Simulation summary

Formula; Space group; System; Method; Calculated band gap [eV]; experiment
Pb₅Bi₂O₈; I4/mmm; -; HSE; 1.60; -
RbBiO₂; R3̄m; -; HSE; 1.68; -
Co(OH)2; P-3m1; -; r²SCAN; 1.54; -
Ca₃La₃Lu₃Ir; P6₃/mmc; -; r²SCAN; 0.00; -
RbCuSe2; P4/mbm; -; r²SCAN; 0.85; -
RbMnSe₂; I4̄m2; -; r²SCAN; 0.00; -
Cs₂TlI₃; P3̄m1; -; GGA-PBE; 3.10; -
Li3TaS4; Pmn21; -; HSE; 3.92; -
IrVO4; Pnc2; -; HSE; 0.41; -
Cs2PdBr4; I4/mmm; -; HSE; 2.90; -
Tl2PbHgSe4; I-42m; -; HSE; 0.26; -
KCuS; Cmcm; -; HSE; 2.61; -
PdSi₂S₅; Cm; -; HSE; 2.40; -
CsLuHf₂O₆; P3̄1m; -; HSE; 5.88; -
CsBi2F7; P-3m1; -; HSE; 6.39; -
MnF₃; C2/c; -; HSE; 2.37; -
α-CuGaO₂; -; -; r2SCANh; 2.19; band gap = 2.55 eV (powder, optical absorption)
NaCoF₄; P2₁/c; -; r2SCAN+U; 2.82; -
TlCdZrF7; Cmcm; -; HSE; 6.40; -
Zr4Rh5Sn4; P-43m; -; r²SCAN; 0.00; -
KLuS2; R-3m; -; HSE; 3.27; optical gap = 4.03 eV (at room temperature, by photoluminescence excitation, on Eu-doped single-crystalline platelets)
Cs2AuIF8; Immm; -; r²SCAN; 2.00; -
SrIn₂Te₂Cl₂; P3m1; -; r2SCAN+rVV10; 1.59; -
K₂Na₂OCl₂; I4/mmm; -; HSE; 3.47; -
CsNaNi₂F₆; Amm2; -; HSE; 6.18; -
orthorhombic NaTaO3; Pnma; -; HSE; 4.17; band gap = 4.0 eV (perovskite, powder, solid-state synthesis at 850 °C)
Ti₃Pt₄Sb₄; I4̄2m; start: r²SCAN; GW (G₀W₀@r2SCAN); 1.11; -
Pt₂SBr₂; Pmmm; -; HSE; 1.31; -
AlPO₄; P2₁; -; HSE; 7.43; AlPO4 (phase not stated): optical gap = 8.1 eV
Ba₃Lu₂O₅Se; P4/mmm; -; HSE; 3.62; -
LiScSi; F4̄3m; -; HSE; 1.06; -
rock-salt RbF; Fm-3m; -; DD-r2SCANH with spin-orbit coupling; 11.20; band gap = 10.3 eV (rock salt, mostly low-temperature values)